With LDA, we obtain for Mo3SnTe8 in Pmm2 a volume of 26.4 Å³ per atom.
With LDA, we obtain for CoIrSi4 in P4/mmm (in the CoNiSi4 lattice) a density of states within about 0.2 eV of the Fermi level of 0.319 states/eV per atom.
With GGA-PBE, we obtain for InNaO in P4/mmm a density of states within about 0.2 eV of the Fermi level of 0.220 states/eV per atom, a mean Fermi velocity of 5.291 10⁵ m/s, a shear modulus (Hill average) of 33.62 GPa, a Young's modulus (Hill average) of 80.43 GPa, an elastic constant C11 of 67.14 GPa and an elastic constant C12 of 15.59 GPa.
With GGA-PBEsol, we obtain for Ti3V3GeSi2 in P-62m a density of 5.469 g/cm³, a mean distance to the nearest neighbour of 2.510 Å, a lattice constant a of 6.664 Å, a lattice constant c of 3.357 Å and a mean distance from the V site to its 12 nearest neighbours of 2.760 Å.
With GGA-PBEsol, we obtain for NaCl-type CsH a bulk modulus of 10 GPa. Experiment gives it a bulk modulus of 8 GPa (powder, high-pressure X-ray diffraction).
With r2SCAN+rVV10, we obtain for NiPSe3 in R3 (-0.75% biaxial strain in the (0001) plane) a volume of 21.2 Å³ per atom.
With GGA-PBEsol, we obtain for PbTi2SnO6 in P4/mmm an elastic constant C13 of 126.7 GPa, an elastic constant C33 of 319.2 GPa and an elastic constant C44 of 95.13 GPa.
Calculations on GaAl3O6 in R3 (-2.4% biaxial strain in the (0001) plane) with GGA-PBE yield an electron effective mass of 0.39 electron masses.
Calculations on ReVS3Te in Pmn21 with optB88-vdW yield a formation energy of -0.74 eV per atom.
With MACE-MPA-0 (machine-learned potential), we obtain for TiMoC in P3m1 a volume of 12.3 Å³ per atom.
With GGA-PBE, we obtain for MgTiO3 in C2/m (biaxially strained by +3% in the (001) plane, cell otherwise fixed) a calculated band gap of 2.65 eV. Experimentally, unstrained MgTiO3 (R-3) has a band gap of 3.7 eV (298 K).
With GGA-PBE, we obtain for a two-dimensional crystal of ordered SiAs0.5P0.5 (biaxial in-plane strain ε = +1%) (remark: doubtful) an ionization energy of 5.74 eV.
With LDA, we obtain for a sheet of SnSb2Te4 (+1.6% biaxial strain in its plane) (remark: without LO-TO splitting) a highest zone-center phonon of 167 cm⁻¹.
Calculations on NbOsO4 in Cmmm (uniaxially strained by +2% along [100], zero transverse strain) with BLYP yield a density of states within about 0.2 eV of the Fermi level of 0.547 states/eV per atom.
With PET-OMAD-S (machine-learned potential), we obtain for PbHgS2 in R-3m a lowest optical phonon at the zone centre (negative if imaginary) of 56.81 cm⁻¹.
With r²SCAN, we obtain for pyrite-type PdS2 in Pa-3 a calculated band gap of 0.00 eV. Measurements on PdS2 (Pbca) find a band gap of 0.7 eV.
With SCAN, we obtain for ordered Zr0.2Hf0.8N in Immm (remark: doubtful: it includes the strain energy of another functional's geometry) a formation energy of -1.97 eV per atom.
Calculations on HfSSe in P3m1 (-0.5% biaxial strain in the (0001) plane) with GW (G0W0 from PBE) yield a calculated band gap of 1.18 eV.
Calculations on PtTl4 in Im-3m (4 GPa) with r²SCAN yield a calculated band gap of 0.00 eV.
Calculations on ErVC2 in R-3m with PBE+U yield a magnetic moment of 0.75 μB per atom.
Calculations on LiAlHf2O6 in Pmm2 with SCAN yield a calculated band gap of 2.81 eV.
With GGA-PBEsol, we obtain for ordered NaLiSe0.5Te0.5 in P4mm (remark: doubtful) a hole mass (harmonic mean over directions) of 0.635 m_e.
With r²SCAN, we obtain for MgCd3ZnTe5 in Cm (+2% biaxial strain in the (001) plane, other dimensions held) a calculated smallest direct gap of 1.404 eV.
Calculations on BaNbAsO6 in P312 with GGA-PBE yield a volume of 15.1 Å³ per atom.